compound  space group  case  measured  functional  remark  V/N [A^3/atom]
tetragonal Al3PAs2  I-4m2  -  -  LDA  -  21.7
cubic RuTiBa2O6  Fm-3m  -  -  PBEsol  -  12.5
orthorhombic Al3P2As  Pmn21  -  -  PET-OMat-S+D3(BJ) (machine-learned potential)  -  21.0
tetragonal SnSi11  P-4m2  +1% (001) biaxial strain  -  PET-OMat-S (machine-learned potential)  -  21.8
InAlSb2  R3m  -  -  PBE  -  33.1
rhombohedral TiSc2BaO6  R32  -  -  r2SCAN  -  13.2
MoSi2-type Au2Al  I4/mmm  -  -  AM05  -  16.3
tetragonal palladium  I4/mmm  -  Pd (Fm-3m): volume = 14.75 Å³/atom (diffraction)  PBEsol  -  14.6
cubic antiperovskite SnCa3O  -  uniaxial strain ε = +2.25% along [001]  unstrained SnCa3O (Pm-3m): volume = 22.59 Å³/atom (diffraction)  CHGNet 0.3.0+D3(BJ) (machine-learned potential)  -  22.2
YW6P4Cl4  P-1  -0.8% uniaxial strain along [010]  -  PET-MAD-S 1.6 (machine-learned potential)  -  19.0
trigonal ordered MoS0.5Se1.5  P3m1  uniaxial strain ε = +3.6% along [0001]  -  GFN1-xTB (tight binding)  doubtful: it relaxed to a cell whose proportions differ from the given one's by over 8%  20.3
rhombohedral SnPbSTe  R3m  +1.2% (11-20) biaxial strain  -  PBE  -  30.3
tetragonal Cd2Na4CS2  P4/mmm  -  -  PBE  -  21.3
Pt2PdNiSi4  Pm  +1% biaxial strain in the (100) plane  -  MACE-MPA-0 (machine-learned potential)  -  14.6
trigonal Zr3SnSSe7  P3m1  -  -  PBE+D3(BJ)  -  24.4
Ti3HfCP3  R3m  -4.5% uniaxial strain along [0001]  -  PET-OMat-S (machine-learned potential)  -  14.5
monoclinic ordered AlW0.5Mo0.5  C2/m  -  -  PET-MAD-S 1.6 (machine-learned potential)  -  15.2
tetragonal Ga16Co3Y4  P4/mmm  -  -  PBE  -  17.6
orthorhombic Ti2ZrPb3O9  Pmm2  +1% (001) biaxial strain  -  r2SCAN  -  13.6
hexagonal ordered InGa0.5Al0.5S3  P-6m2  -  -  AM05  -  20.7
CuPt-ordered GaAs0.5Sb0.5  -  -  -  PET-MAD-S 1.6 (machine-learned potential)  -  25.8
orthorhombic ordered TiSi0.5Ge0.5  Pmmm  -  -  LDA  -  14.6
hexagonal Pt2Pd  P63/mmc  -  -  PBEsol  -  15.1
trigonal SnMgAu2Y2  P3m1  -  -  PBE  -  23.9